DFT results

Rb4 S1 Se1 (P4/mmm) (biaxially strained by -1% in the (001) plane) was studied in GAM (remark: without LO-TO splitting), where its highest-frequency Γ mode without LO–TO splitting equals 154 1/cm. Within HSE12, Cd2 Pd2 Sc1 (C2/m) (remark: without LO-TO splitting) is found to have a highest-frequency Γ mode without LO–TO splitting of 217 1/cm. Within GGA-PBEsol, Hg1 Se1 (P3_221) (-2.25% strain applied along the [1-100] axis) (remark: without LO-TO splitting) is found to have a highest-frequency Γ mode without LO–TO splitting of 211 1/cm. In the lab, unstrained Hg1 Se1 (F-43m) shows a highest zone-centre phonon of 132 cm⁻¹ (far-infrared reflectivity). Hf1 Ni2 Si2 (I4/mmm) was studied in GGA-PBEsol (remark: without LO-TO splitting), where its highest-frequency Γ mode without LO–TO splitting equals 518 1/cm. Within r2SCAN+D3(BJ), CaAgSeBr (R-3m) (on the lattice of CaAgSeI) (remark: without LO-TO splitting) is found to have a highest-frequency Γ mode without LO–TO splitting of 236 1/cm. Within PET-MAD-S 1.6 (machine-learned potential), Ga1 In1 Na2 Te4 (I-42m) (remark: without LO-TO splitting) is found to have a highest-frequency Γ mode without LO–TO splitting of 214 1/cm. Ba3 O4 Pt1 (I4/mmm) was studied in HISS (remark: without LO-TO splitting), where its highest-frequency Γ mode without LO–TO splitting equals 666 1/cm. Al1 Ga2 In1 P4 (P-42m) (+1% equibiaxial strain in (001), other strain components zero) was studied in GGA-PBEsol (remark: without LO-TO splitting), where its highest-frequency Γ mode without LO–TO splitting equals 408 1/cm. Zn5Se2Te3 (I-4m2) was studied in Stillinger-Weber (force field) (remark: without LO-TO splitting), where its highest-frequency Γ mode without LO–TO splitting equals 310 1/cm. Ti3 W5 (P-4m2) was studied in PET-MAD-S 1.6 (machine-learned potential) (remark: without LO-TO splitting), where its highest-frequency Γ mode without LO–TO splitting equals 308 1/cm. In2 La1 Pd1 Si1 (Imm2) was studied in PET-OMat-S (machine-learned potential) (remark: without LO-TO splitting), where its highest-frequency Γ mode without LO–TO splitting equals 305 1/cm. Nb1 Ru1 Ta1 (I4mm) was studied in r²SCAN (remark: without LO-TO splitting), where its highest-frequency Γ mode without LO–TO splitting equals 247 1/cm.